Simulation summary

When tetragonal ZnTi (space group P4/nmm, No. 129) is calculated with LDA, the formation energy per atom is -0.18 eV per atom.
We ran MACE-MPA-0 (machine-learned potential) on tetragonal FePd2Cu (space group P4/mmm, No. 123) (uniaxial [001] strain of +1.5%) and found that its E_strained − E_unstrained is 0.773 meV atom⁻¹ and its axial stress under uniaxial loading (tensile positive) is 1.164 GPa.
When monoclinic La3AsPSe (space group C2/c, No. 15) is calculated with LDA (remark: doubtful: it includes the strain energy of another functional's geometry), the formation energy per atom is -1.77 eV per atom.
When In2GaAlP4 (space group Cm) is calculated with HSE, the V/N is 22.9 Å³/atom.
In the lab, unstrained SrO (Fm-3m) shows an electronic permittivity of 3.5 and a refractive index of 1.87 (average index). When rock salt SrO (space group Fm-3m, No. 225) (ε_biax = -1.6% in the (001) plane) is calculated with GGA-PBEsol, the lowest optical phonon frequency at Γ (imaginary shown as negative) is 174.2 1/cm, the ε∞ (isotropic average) is 3.898, the directionally averaged long-wavelength refractive index is 1.974 and the linear birefringence (e-ray index minus o-ray index) is -0.005.
When monoclinic Sr2WO5 (space group C2/c, No. 15) (ε_biax = +2.4% in the (001) plane) is calculated with HSE, the a-axis lattice constant is 11.65 Å, the unit-cell parameter b is 5.838 Å, the unit-cell parameter c is 7.674 Å, the ρ_calc is 5.976 g cm⁻³, the mean nearest-neighbour (NN) spacing is 2.065 Å and the d_min(W–first shell) is 1.915 Å.
When unstrained Au3Cu (Pm-3m) is measured, the volume is 17.07 Å³/atom (diffraction). We ran PET-OMAD-S (machine-learned potential) on tetragonal Au3Cu (space group I4/mmm, No. 139) (ε_biax = +2.4% in the (100) plane) and found that its V/N is 15.8 Å³/atom.
When LiIBr2 (space group P63/mmc) (-1% uniaxial strain along [1-100]) is calculated with MACE-MPA-0 (machine-learned potential), the V/N is 30.8 Å³/atom.
As measured, WB (I41/amd) has a volume of 10.27 Å³/atom (diffraction). We ran GGA-PBEsol on beta-WB and found that its V/N is 10.3 Å³/atom.
When Mg2CdZn3Te6 (space group P3m1) is calculated with GGA-PBEsol, the Debye temperature from elastic constants is 188.5 K.
When monoclinic MnHgCl2 (space group C2/m, No. 12) is calculated with GGA-PBEsol, the maximum site-projected spin moment is 4.393 μB.
We ran GGA-PBEsol on W10CuAg (space group Immm) and found that its longitudinal sound velocity vl (polycrystalline) is 4.580 km/s, its vt (polycrystal) is 1.981 km/s and its Debye temperature from elastic constants is 266.7 K.
When triclinic ordered CaSi0.5Ge1.5O5 (space group P-1, No. 2) is calculated with HSE (remark: doubtful: it includes the strain energy of another functional's geometry), the E_mix (ref. CaGe2O5 and CaSi2O5, both C2/c) is 27.01 meV atom⁻¹.
When Cu2In (space group P4/nmm) is calculated with r²SCAN+SOC, the V/N is 15.5 Å³/atom.
When trigonal ordered Cs1.5Na0.5Mo0.5W0.5O4 (space group P3m1, No. 156) ((0001) in-plane biaxial strain of +1%, no out-of-plane cell relaxation) is calculated with r²SCAN, the E_strained − E_unstrained is 0.841 meV atom⁻¹ and the avg. in-plane stress (+ = tension) is 0.640 GPa.
When cubic TiTaNbIr (space group F-43m, No. 216) ((001) in-plane biaxial strain of -1.5%, no out-of-plane cell relaxation) is calculated with HSE, the calculated band gap is 0.00 eV.
When trigonal MgHg2SeTe2 (space group P3m1, No. 156) is calculated with PET-OMat-S (machine-learned potential), the bulk modulus K is 36 GPa.
We ran GGA-PBEsol on tetragonal Ba4BiTeSBr (space group I-4m2, No. 119) and found that its formation energy per atom is -1.71 eV per atom.
In the lab, AgInTe2 (I-42d) at ambient pressure shows a band gap of 0.96 eV. We ran HISS on chalcopyrite AgInTe2 (P = 1.5 GPa) and found that its calculated band gap is 1.47 eV.
When hexagonal La2O3 ([1-100], [0001] shear strain component = +3.6%) is calculated with LDA, the E_strained − E_unstrained is 4.493 meV atom⁻¹ and the stress in shear is 2.566 GPa.
We ran PET-MAD-S 1.6 (machine-learned potential) on trigonal Lu3C2 (space group P-3m1, No. 164) and found that its isotropic shear modulus μ (Hill approximation) is 44.92 GPa, its Hill Young's modulus EH is 111.2 GPa, its single-crystal elastic constant C11 is 169.7 GPa, its single-crystal elastic constant C12 is 40.85 GPa, its single-crystal elastic constant C13 is 47.65 GPa and its single-crystal elastic constant C33 is 73.10 GPa.
When tetragonal Sr2CaGaN3 (space group P4/mmm, No. 123) ([110], [001] shear strain component = +1.8%) is calculated with SOGGA, the lowest optical phonon frequency at Γ (imaginary shown as negative) is 76.14 1/cm.
We ran vdW-DF-C09 on orthorhombic NbCoPd (space group Imm2, No. 44) (remark: doubtful: it includes the strain energy of another functional's geometry) and found that its E_mix (ref. NbPd2 and NbCo2, both Immm) is 58.88 meV atom⁻¹.
When trigonal TiReS3Se (space group P3m1, No. 156) is calculated with r²SCAN+D3(BJ), the V/N is 18.8 Å³/atom.
We ran r²SCAN+D3(BJ) on In2Ga2Se3Te (space group Cm) (+1% biaxial strain in the (100) plane) and found that its maximum first-shell bond length around gallium is 2.660 Å and its out-of-plane strain normal to (100) is -0.714 %.
When hexagonal HfTiNS (space group P6_3mc, No. 186) is calculated with GGA-PBEsol, the V/N is 13.0 Å³/atom.
We ran GFN1-xTB (tight binding) on trigonal InGa4BAs6 (space group P3m1, No. 156) and found that its V/N is 22.3 Å³/atom.
When trigonal ordered Cd0.5Zn0.5Se0.5Te0.5 (space group P3m1, No. 156) is calculated with LAK, the calculated band gap is 0.92 eV.
We ran r²SCAN on tetragonal CuCd2GaS4 (space group I-4, No. 82) (constrained to the CuHg2GaS4 lattice) and found that its lowest optical phonon frequency at Γ (imaginary shown as negative) is 62.75 1/cm.
When tetragonal Ga2AlPAs2 (space group I-4m2, No. 119) (ε_biax = +1.6% in the (001) plane) is calculated with LDA, the E_strained − E_unstrained is 4.098 meV atom⁻¹ and the avg. in-plane stress (+ = tension) is 1.896 GPa.
When cubic ordered RuAl0.25Ga0.75 (space group Im-3m, No. 229) is calculated with r²SCAN, the V/N is 13.4 Å³/atom.
We ran LDA on tetragonal CuTlGeS4 (space group I-4, No. 82) (constrained to the CuInGeS4 lattice) and found that its calculated band gap is 0.62 eV.